{"formula": "CaCo2Ge2", "sg": "I4/mmm", "case": "with the lattice vectors of BaCo2Ge2", "xc": "HSEsol", "remark": "without LO-TO splitting", "top optical phonon [cm⁻¹]": 301}
{"formula": "Fe8SbAs2P", "sg": "Imm2", "xc": "SevenNet-l3i5 (machine-learned potential)", "volume [Å³ per atom]": 13.1}
{"formula": "SrPtAs", "sg": "P63/mmc", "xc": "SCAN", "energy of formation [eV per atom]": -1.23}
{"formula": "manganese(II) oxide (MnO)", "sg": "P42/mmc", "observed": "MnO (Fm-3m): band gap = 4.13 eV (powder, UV-vis spectroscopy)", "xc": "r2SCAN", "remark": "not the ground state", "calculated band gap [eV]": 0.00}
{"formula": "Sc3Ru2Tl", "sg": "P4/mmm", "case": "on the lattice of Sc3Ru2Al", "xc": "SG4", "lowest optical phonon at the zone centre (negative if imaginary) [cm⁻¹]": 78.50}
{"formula": "VNO2F6", "sg": "Cmmm", "case": "at 3 gigapascals", "xc": "r2SCAN+D3(BJ)-ATM", "volume [Å³ per atom]": 11.1}
{"formula": "VTiSiC3", "sg": "P3m1", "xc": "PBEsol", "remark": "without LO-TO splitting", "top optical phonon [cm⁻¹]": 781}
{"formula": "Cu2ZnSiS2Se2", "sg": "Fmm2", "case": "-3% biaxial strain in the (001) plane", "xc": "BLYP", "volume [Å³ per atom]": 20.7}
{"formula": "CaNiAsN", "sg": "P4/nmm", "xc": "HSE06", "density of states within about 0.2 eV of the Fermi level [states/eV per atom]": 0.324, "elastic constant C11 [GPa]": 165.3, "elastic constant C12 [GPa]": 78.77, "elastic constant C13 [GPa]": 75.97, "elastic constant C33 [GPa]": 248.7, "elastic constant C44 [GPa]": 71.94}
{"formula": "SrHfIrAl", "sg": "F-43m", "xc": "BEEF-vdW", "lowest optical phonon at the zone centre (negative if imaginary) [cm⁻¹]": 103.3, "onset of strong absorption (10 per μm) [eV]": 1.277, "reflectance at 589 nm [%]": 63.09, "refractive index at 589 nm": 4.646, "extinction coefficient at 589 nm": 4.297, "refractive index at 193 nm": 1.274}
{"formula": "MgAl2SnO6", "sg": "P-3m1", "xc": "r2SCAN+rVV10", "remark": "doubtful: it includes the strain energy of another functional's geometry", "energy of formation [eV per atom]": -2.73}
{"formula": "Ta2Ti2GeSi", "sg": "P4mm", "xc": "HSE06", "volume [Å³ per atom]": 15.8}